First-principles data

Calculations on Ni$_{2}$TiO$_{4}$ (nickel titanium oxide) (Fd$\bar{3}$m, no. 227) with r2SCAN+U yield an average surface energy of the equilibrium crystal shape of 1.67 J/m², a flatness of the Wulff polyhedron of 1, a degree of elongation of the equilibrium particle shape of 1, a sphericity Ψ of the equilibrium particle shape of 0.96 and an E$_{form}$ (5 nm NP) of -1.986 eV atom⁻¹.
Calculations on Y$_{2}$ScTiGe$_{2}$ (yttrium scandium titanium germanide) (Cm, no. 8) with r²SCAN yield a bulk modulus B$_{0}$ of 83 GPa.
Calculations on SrBa$_{2}$H$_{4}$Cl$_{2}$ (I4/mmm, no. 139) with an estimate of Ce³⁺'s light (PBEsol ΔSCF and a learned potential's force constants, scaled to measurement) yield an estimated Ce³⁺ 5d→4f emission energy of 1.57 eV.
With the study of a defect (r2SCAN+rVV10, against HSE06's band edges, with one trapped carrier's self-interaction removed), we obtain for K substituting for Ba in Ba$_{2}$SiS$_{4}$ (P2$_{1}$/m, no. 11) a defect formation energy E$_{f}$ (E$_{F}$ at midgap, most favorable chemical potentials) of -0.61 eV.
Calculations on Ca$_{2}$Ru$_{2}$Al$_{2}$B (calcium ruthenium aluminum boride) (I4/mmm, no. 139) with RPA on RPBE's orbitals, for r2SCAN's lowest face yield a surface energy γ (RPA) of 0.63 J/m².
With r2SCAN+U, we obtain for LiNbO3-type FeGaO3 (R3c) a shear modulus G of 95 GPa and a Young's modulus of 250 GPa.
Calculations on AgVMoO8Te (No. 2) with r²SCAN yield a density of 4.66 g/cm^3 and a cohesive energy E$_{c}$ of 4.87 eV atom⁻¹.
Calculations on NaCoTiO$_{4}$ (sodium cobalt titanium oxide) (Pmmn, no. 59) with HSE yield a theoretical smallest direct gap of 3.75 eV.